First-principles data

According to rVV10, CdI2 (P-3m1) has a heat of formation of -0.92 eV per atom. As measured, CdI2 (CdI2 type, P-3m1) has a formation enthalpy of -48 kcal/mol, or -0.694 eV/atom (298 K).
According to PBEsol, MgCr2O4 (I41/amd) has a unit-cell parameter a of 5.927 angstrom and a c lattice constant of 8.109 angstrom. When MgCr2O4 (I41/amd) is measured, a = 5.896, c = 8.321 Å (10 K, high-resolution neutron powder diffraction).
At the SCAN level, substitutional Al on the Ni site (Al_Ni) (14-fold site) in hexagonal Ni₂Ge (dinickel germanide) (P6₃/mmc) (8.33% Al-doped) shows a density of states within about 0.4 eV of the Fermi energy of 0.451 states/eV per atom.
According to optB86b-vdW, tetragonal Fe₄Co₃Ni₉ (P4̄m2) (remark: doubtful: it includes the strain energy of another functional's geometry) has a heat of formation of -0.06 eV per atom.
According to HLE16, the (010) surface of SrZnO2 (Pnma) (5.0 Å film) has an electron affinity of 2.67 eV.
At the HSE06 level, a neutral P antisite on the Sn site (P_Sn) (3-fold site) in rhombohedral Sn₃P₄ (R3̄m) (Sn-rich environment, 28 atoms per supercell) (remark: doubtful: it includes the strain energy of another functional's geometry) shows a formation enthalpy of 0.73 eV.
According to PBEsol, substitutional As on the Ge site (As_Ge) (next to 2 Ge, 3 Si, 3 Ti and 2 Zr) in monoclinic ZrTi₃Ge₃Si₅ (P2) (site fraction 1/9) has a density of states within about 0.4 eV of the Fermi energy of 0.350 states/eV per atom.
At the HSE06 level, a neutral N vacancy (V_N) (site 1 of 6) in monoclinic Mg₃Y₂Si₃N₈ (Pm) (32 atoms per supercell, pure elements as reference) (remark: doubtful: it includes the strain energy of another functional's geometry) shows a formation enthalpy of 2.90 eV.
At the HISS level, orthorhombic FeCoNi₆ (Cmcm) shows a theoretical band gap of 0.00 eV.
At the optB88-vdW level, a neutral Cu antisite on the Cr site (Cu_Cr) in monoclinic CuCrO₂ (copper(I) chromite) (C2/m) (simulation box of 32 atoms) shows a theoretical largest Eg near the Fermi energy of 1.045 eV and a theoretical HOMO-LUMO energy gap ΔEHL of 0.000 eV. In the lab, undoped CuCrO2 (R-3m) shows a band gap of 3.2 eV.
At the vdW-DF2 level, the (010) surface of SnZnO2 (Pm) (8.5 Å film) (remark: doubtful: it includes the strain energy of another functional's geometry) shows a surface energy per unit area of 0.43 J/m^2.
According to MVS, substitutional Re on the Si site (Re_Si) (site 6 of 8) in 24R-carborundum (R3m) (12.5% Re-doped) has a cell spin magnetic moment of 0.990 μ_B and a largest single-site spin moment (m_max) of 0.730 μ_B.
According to WC, the (10-10) surface of AgGa3Al (P63mc) (5.1 Å film) has a work function of 4.10 eV.
According to HSE06, tetragonal CaSc₂In₃ (P4/mmm) has a density of states within about 0.4 eV of the Fermi energy of 0.496 states/eV per atom.
At the HSE06 level, a (0001)-oriented film of Fe₂Co₃ (~8 Å thick ({111} of the parent cubic lattice), outermost Co replaced by Mn) shows a net spin moment of 2.78 μB per atom.
According to HSE06, triclinic Sr₂SbSnAs (P1̄) has a theoretical largest Eg near the Fermi energy of 0.731 eV and a theoretical HOMO-LUMO energy gap ΔEHL of 0.731 eV.